Computed values

| Crystal | Space group | Case | Functional | Result | experiment |
|---|---|---|---|---|---|
| Ta₅CN₄ | R-3m | 1.5 GPa | r2SCAN | length of lattice vector a 3.124 angstrom; unit-cell edge length c 38.05 angstrom; crystallographic density Dx 15.07 g/cc; mean nearest-neighbour (NN) spacing 2.184 angstrom; shortest center-to-vertex distance in the Ta coordination polyhedron 2.162 angstrom; d_max from Ta to its first coordination shell 2.280 angstrom | - |
| V₂Pd₃ | I4/mmm | -1.5% axial strain in the [110] direction | r2SCAN | length of lattice vector a 2.694 angstrom; unit-cell edge length c 19.43 angstrom; crystallographic density Dx 9.922 g/cc; mean nearest-neighbour (NN) spacing 2.648 angstrom; shortest center-to-vertex distance in the Pd coordination polyhedron 2.636 angstrom; d_max from Pd to its first coordination shell 2.885 angstrom | - |
| Au₃AgIn₃Sb₂ | F222 | - | r2SCAN | length of lattice vector a 6.638 angstrom; b-axis length 6.642 angstrom; unit-cell edge length c 19.63 angstrom; crystallographic density Dx 9.873 g/cc; mean nearest-neighbour (NN) spacing 2.816 angstrom | - |
| C4H6N4O3S2 | P-1 | -1.5% biaxial strain in the (100) plane | r2SCAN+D3(BJ) | length of lattice vector a 5.330 angstrom; b-axis length 8.684 angstrom; unit-cell edge length c 9.095 angstrom; crystallographic density Dx 1.877 g/cc; mean nearest-neighbour (NN) spacing 1.223 angstrom; shortest center-to-vertex distance in the H coordination polyhedron 1.021 angstrom | C4H6N4O3S2 (P-1): a = 5.282, b = 8.929, c = 9.352 Å (single crystal, 100 K, single-crystal X-ray diffraction, on the paper's own axes) |
| Fe₃As₂O₈ | P-1 | (001)-plane biaxial strain: -1% | HSE06 | length of lattice vector a 5.154 angstrom; b-axis length 5.350 angstrom; unit-cell edge length c 6.813 angstrom; crystallographic density Dx 4.478 g/cc; mean nearest-neighbour (NN) spacing 1.748 angstrom; shortest center-to-vertex distance in the As coordination polyhedron 1.666 angstrom | - |
| LuNi4Ga2Al | R-3m | +0.5% biaxial strain in the (10-10) plane | r2SCAN | length of lattice vector a 4.028 angstrom; unit-cell edge length c 23.44 angstrom; crystallographic density Dx 8.673 g/cc; mean nearest-neighbour (NN) spacing 2.424 angstrom; shortest center-to-vertex distance in the Ga coordination polyhedron 2.376 angstrom; d_max from Ga to its first coordination shell 3.139 angstrom | - |
| C12H12CrO6 | R3 | at 0.5 GPa | r2SCAN+D3(BJ) | length of lattice vector a 12.20 angstrom; unit-cell edge length c 6.719 angstrom; crystallographic density Dx 1.751 g/cc; mean nearest-neighbour (NN) spacing 1.136 angstrom; shortest center-to-vertex distance in the H coordination polyhedron 0.986 angstrom; d_max from H to its first coordination shell 1.093 angstrom | C12H12CrO6 (R3) at ambient pressure: a = 12.698, c = 6.858 Å (293 K, diffraction) |
| ordered BaSn₀.₇₅Ge₂.₂₅ | Cm | +1.6% axial strain in the [001] direction | r2SCAN | length of lattice vector a 11.58 angstrom; b-axis length 11.32 angstrom; unit-cell edge length c 8.741 angstrom; crystallographic density Dx 6.025 g/cc; mean nearest-neighbour (NN) spacing 2.825 angstrom; shortest center-to-vertex distance in the Ba coordination polyhedron 3.375 angstrom | - |
| InB₃N₂P₂ | Pmm2 | (010)-plane biaxial strain: -1.5% | r2SCAN+rVV10 | length of lattice vector a 3.018 angstrom; b-axis length 6.707 angstrom; unit-cell edge length c 5.426 angstrom; crystallographic density Dx 3.586 g/cc; mean nearest-neighbour (NN) spacing 1.690 angstrom; shortest center-to-vertex distance in the N coordination polyhedron 1.391 angstrom | - |
| C₁₀H₂I₂O₂S₂ | P2₁/c | 4.5 GPa | r2SCAN+D3(BJ) | length of lattice vector a 3.685 angstrom; b-axis length 6.545 angstrom; unit-cell edge length c 20.02 angstrom; crystallographic density Dx 3.280 g/cc; mean nearest-neighbour (NN) spacing 1.390 angstrom; shortest center-to-vertex distance in the O coordination polyhedron 1.228 angstrom | C10H2I2O2S2 (P21/c): a = 4.168, b = 6.676 Å (single crystal, 93.1 K, single-crystal X-ray diffraction, on the paper's own axes) |
| CoNi₈ | I4/mmm | - | PBEsol | length of lattice vector a 7.346 angstrom; unit-cell edge length c 3.463 angstrom; crystallographic density Dx 9.390 g/cc; mean nearest-neighbour (NN) spacing 2.435 angstrom | - |
| Ga5P3As2 | C2 | -2% biaxial strain in the (010) plane | r2SCAN | length of lattice vector a 12.13 angstrom; b-axis length 5.626 angstrom; unit-cell edge length c 8.575 angstrom; crystallographic density Dx 4.745 g/cc; mean nearest-neighbour (NN) spacing 2.361 angstrom; shortest center-to-vertex distance in the P coordination polyhedron 2.345 angstrom | - |
| AuAgPd₂In₂ | P3m1 | (0001)-plane biaxial strain: +2% | r2SCAN | length of lattice vector a 4.695 angstrom; unit-cell edge length c 5.646 angstrom; crystallographic density Dx 11.51 g/cc; mean nearest-neighbour (NN) spacing 2.797 angstrom; shortest center-to-vertex distance in the Pd coordination polyhedron 2.788 angstrom; d_max from Pd to its first coordination shell 3.397 angstrom | - |
| Ba5Ga5Sn | P-6m2 | -2.4% biaxial strain in the (0001) plane | r2SCAN | length of lattice vector a 5.922 angstrom; unit-cell edge length c 11.02 angstrom; crystallographic density Dx 5.724 g/cc; mean nearest-neighbour (NN) spacing 3.106 angstrom; shortest center-to-vertex distance in the Ba coordination polyhedron 3.419 angstrom; d_max from Ba to its first coordination shell 4.491 angstrom | unstrained Ba5Ga5Sn (P-6m2): a = 5.995, c = 10.86 Å (diffraction) |
| BaSnBi₂ | Cmcm | (100)-plane biaxial strain: +2% | r2SCAN | length of lattice vector a 4.758 angstrom; b-axis length 12.80 angstrom; unit-cell edge length c 9.380 angstrom; crystallographic density Dx 7.837 g/cc; mean nearest-neighbour (NN) spacing 3.322 angstrom; shortest center-to-vertex distance in the Ba coordination polyhedron 3.599 angstrom | - |
| TiZr2S5Se | Cm | - | r2SCAN+D3(BJ) | length of lattice vector a 13.27 angstrom; b-axis length 3.612 angstrom; unit-cell edge length c 8.559 angstrom; crystallographic density Dx 3.936 g/cc; mean nearest-neighbour (NN) spacing 2.503 angstrom; angle between the a and c axes of the conventional cell 105.1 degrees | - |
| Os2PO5 | I41/amd | - | r2SCAN | length of lattice vector a 5.426 angstrom; unit-cell edge length c 12.77 angstrom; crystallographic density Dx 8.682 g/cc; mean nearest-neighbour (NN) spacing 1.742 angstrom; shortest center-to-vertex distance in the P coordination polyhedron 1.530 angstrom; d_max from P to its first coordination shell 1.530 angstrom | - |
| Hf₂Zr₂N₃ | R3m | -1.6% axial strain in the [0001] direction | r2SCAN | length of lattice vector a 3.220 angstrom; unit-cell edge length c 31.32 angstrom; crystallographic density Dx 10.30 g/cc; mean nearest-neighbour (NN) spacing 2.253 angstrom; shortest center-to-vertex distance in the N coordination polyhedron 2.212 angstrom; d_max from N to its first coordination shell 2.298 angstrom | - |
| In₃NP₂ | P3m1 | (0001)-plane biaxial strain: +0.8% | r2SCAN | length of lattice vector a 3.997 angstrom; unit-cell edge length c 9.731 angstrom; crystallographic density Dx 5.186 g/cc; mean nearest-neighbour (NN) spacing 2.369 angstrom; shortest center-to-vertex distance in the In coordination polyhedron 2.173 angstrom; d_max from In to its first coordination shell 2.549 angstrom | - |
| Sc4IrNi2Zn | R-3m | -0.5% uniaxial strain along [1-100] | r2SCAN | length of lattice vector a 4.526 angstrom; unit-cell edge length c 22.42 angstrom; crystallographic density Dx 6.927 g/cc; mean nearest-neighbour (NN) spacing 2.752 angstrom; shortest center-to-vertex distance in the Sc coordination polyhedron 2.741 angstrom; d_max from Sc to its first coordination shell 3.294 angstrom | - |
| La3Y3P2As4 | C2 | +1.5% uniaxial strain along [010] | r2SCAN | length of lattice vector a 7.292 angstrom; b-axis length 12.85 angstrom; unit-cell edge length c 7.291 angstrom; crystallographic density Dx 5.400 g/cc; mean nearest-neighbour (NN) spacing 2.946 angstrom; shortest center-to-vertex distance in the As coordination polyhedron 2.925 angstrom | - |
| Cs₂PoBr₆ | Fm-3m | - | r2SCAN | length of lattice vector a 11.16 angstrom; crystallographic density Dx 4.563 g/cc; mean nearest-neighbour (NN) spacing 3.035 angstrom | a = 10.99 Å, density = 4.75 g/cm³ (face-centered cubic) |
| C16H8F6O6S2 | P-1 | at 3 GPa | HSE06+D3 | length of lattice vector a 5.588 angstrom; b-axis length 8.152 angstrom; unit-cell edge length c 9.255 angstrom; crystallographic density Dx 2.121 g/cc; mean nearest-neighbour (NN) spacing 1.246 angstrom; shortest center-to-vertex distance in the H coordination polyhedron 1.076 angstrom | C16H8F6O6S2 (P-1): a = 5.801, b = 8.592, c = 9.705 Å (single crystal, 100 K, single-crystal X-ray diffraction, on the paper's own axes) |
| Sr₂IrInO₆ | C2/m | - | r2SCAN | length of lattice vector a 9.846 angstrom; b-axis length 5.668 angstrom; unit-cell edge length c 5.797 angstrom; crystallographic density Dx 7.265 g/cc; mean nearest-neighbour (NN) spacing 2.096 angstrom; angle between the a and c axes of the conventional cell 125.2 degrees | - |